First-principles data

- wurtzite-stannite Cu₂MgSiS₄, -2.4% isotropic strain within the (010) plane: r2SCAN static dielectric constant 8
- L12 trinickel aluminide, +2.4% isotropic strain within the (110) plane: SOGGA theoretical band gap 0.0 eV; vs observed: unstrained Ni3Al (Cu3Au type, Pm-3m): band gap 0 eV (a metal, no gap)
- orthorhombic ordered Sc₀.₆₂₅Al₀.₃₇₅N [Immm]: r2SCAN mean electron effective mass 0.32 m_e
- orthorhombic rubidium iron iridium arsenide Rb₂FeIr₃As₄ [C222]: r2SCAN formation energy -0.5 eV/atom
- trigonal Al₃PAsSb [P3m1]: r2SCAN lowest optical phonon at the zone centre (negative if imaginary) 60.27 cm⁻¹, mean lattice thermal conductivity at 300 K 35.15 W/(m K), lattice thermal conductivity across the c axis at 300 K 40.80 W/(m K), lattice thermal conductivity along the c axis at 300 K 23.84 W/(m K), mean lattice thermal conductivity at 300 K with a single isotope of each element 35.58 W/(m K)
- cubic zirconium manganese oxide Zr₃MnO [Pm3̄m]: r2SCAN volume 18 Å³/atom
- rhombohedral HInS₂ [R3m]: DSH theoretical band gap 3.8 eV
- La4Ga2Pb3Ge3 [C2]: PBEsol (remark: without LO-TO splitting) highest zone-center phonon frequency 236 cm-1
- HfAu5Al4 [P4/mmm]: HISS theoretical band gap 0.0 eV
- Cu [Fm-3m], +2% uniaxial strain along [001]: r2SCAN+D3(BJ)-ATM density of states within about 0.2 eV of the Fermi level 0.284 states/eV per atom, mean Fermi velocity 11.43 10⁵ m/s, Drude plasma energy (mean over directions) 9.307 eV, Drude plasma energy (in the basal plane) 9.300 eV, Drude plasma energy (along c) 9.321 eV, resistivity times mean free path, ρλ (mean over directions) 6.531 10⁻¹⁶ Ω m²; vs observed: unstrained Cu (Fm-3m): plasma energy 8.8 eV (Drude fit to optical data), plasma energy 9.3 eV (bulk, Drude parameter)
- trigonal scandium silver selenide ScAgSe₂ [P3̄m1], at p = 3 GPa: PET-OMAD-S (machine-learned potential) volume 20 Å³/atom
- orthorhombic Sc₂SiAl [Pmma], lattice parameters set to Sc₂GaAl values: MS2 density of states within about 0.2 eV of the Fermi level 0.743 states/eV per atom
- orthorhombic ordered Ta₃.₅Nb₀.₅Pt [Amm2]: MACE-MPA-0 (machine-learned potential) formation energy -0.2 eV/atom
- KLaSe2 [P-3m1]: PBEsol long-wavelength refractive index (mean over directions) 2.310, birefringence (extraordinary less ordinary index) -0.347
- Nb3Mo [P4/mmm]: HSEsol volume 17 Å³/atom
- tetragonal BiBa₄Te₂Br [I4/mmm]: PET-OMat-S (machine-learned potential) elastic constant C44 9.44 GPa, Poisson's ratio (Hill average) 0.258, longitudinal speed of sound in a polycrystal 2.923 km/s, transverse speed of sound in a polycrystal 1.668 km/s, elastic Debye temperature 155.9 K